Computed values

crystal; symmetry; method; V/N [Å³/atom]; measured
Hg2Br3F; No. 12; r2SCAN+rVV10; 29.6; -
Ta2LiN3; No. 62; r2SCAN meta-GGA; 10.1; -
Ti2ZnO4; No. 92; r2SCAN meta-GGA; 10.8; -
Ga4Sc2O9; No. 193; r2SCAN meta-GGA; 10.7; -
GaY5S4; No. 87; r2SCAN meta-GGA; 22.1; -
Ra2SnO4; I4/mmm; r2SCAN meta-GGA; 17.4; -
RbTi10Nb5Tl2PbSn4; C2/m; r2SCAN meta-GGA; 20.9; -
LiFeVO4; Imma; r2SCAN+U; 10.3; -
Al2TaTi; No. 139; GGA-PBEsol; 16.0; -
hexagonal lanthanum oxide; No. 164; HSE06 hybrid DFT; 16.3; La2O3 (Ia-3): volume 18.62 Å³/atom (diffraction)
Ti2Fe2CoGa; P-3m1; r2SCAN meta-GGA; 12.2; -
luzonite-type Ga3InAs4; -; r2SCAN meta-GGA; 24.1; -
SnGe9; No. 13; r2SCAN+rVV10; 23.7; -
Sn2Cd3Ni6; No. 12; r2SCAN meta-GGA; 15.7; -
Cu23HgAs7PoS32; Cm; r2SCANh; 18.6; -
YICl2; No. 63; r2SCAN+rVV10; 27.9; -